Within r2SCAN+rVV10, AgCuCa₁₀ (I4/mmm) (-2.4% (110) biaxial strain) is found to have an average volume per atom of 34 Å³/atom.

Within HSE12s, Zn₂Ir₂LaB (P4/mmm) is found to have an average volume per atom of 16 Å³/atom.

Within rMS-RPBEl, AlCo₄Nb (F-43m) is found to have an average volume per atom of 12 Å³/atom.

Cd₂Cu₂Ba₂S₅ (C2/m) (+1% uniaxial strain parallel to [001]) was studied in GGA-PBEsol, where its average volume per atom equals 22 Å³/atom.

Ca₂SrNP (P4/mmm) was studied in GAM, where its average volume per atom equals 23 Å³/atom.

Within LDA, AlV₅ (Cmmm) (under 20 GPa) is found to have an average volume per atom of 12 Å³/atom.

CoMn (Pm-3m) was studied in r2SCAN+rVV10, where its average volume per atom equals 11 Å³/atom.

Measurements on Ni2P (P-62m) find a volume of 11.17 Å³/atom (diffraction). Fe2P-type dinickel phosphide was studied in PET-OMat-S (machine-learned potential), where its average volume per atom equals 11 Å³/atom.